First-principles data

Calculations on Bi4Si3O12 [I-43d] with revPBE+D3 yield a formation energy of -1.99 eV/atom.

Calculations on tetragonal neodymium vanadate (geometry optimized with r2SCAN) with PBE0 (remark: 4f levels left out) yield a calculated E_g (direct) of 5.29 eV. Measurements on it find an optical gap of 3.72 eV (zircon, single crystal, 298 K, direct, from Urbach-edge fit, optical absorption).

With r2SCANh, we obtain for ilmenite-type manganese(II) titanate a calculated E_g (direct) of 3.15 eV.

Calculations on tausonite (strontium titanium oxide) with rVV10 yield a cell volume per atom of 12.3 Å3/atom. When it is measured, the volume is 11.91 Å³/atom (diffraction).

With rVV10, we obtain for U3Si [I4/mcm] a formation energy of -0.27 eV/atom. In the lab, U3Si (I4/mcm) shows a formation enthalpy of -100 kJ/mol (fluorine bomb calorimetry).

With r2SCANh, we obtain for La₂ZrS₅ [Pnma] a cell parameter a of 11.594 Å, a cell parameter along the b axis of 8.213 Å and a unit-cell edge length c of 7.440 Å. In the lab, it shows a = 11.478, b = 8.201, c = 7.38 Å (100 K, diffraction, on the paper's own axes).

Calculations on tin selenohypodiphosphate [P2₁/c] with GGA-PBE yield a formation energy of -0.25 eV/atom.

With HSE06+D3, we obtain for wurtzite cadmium(II) sulfide a bulk modulus B_0 of 66 GPa. Experimentally, it has a bulk modulus of 62 GPa.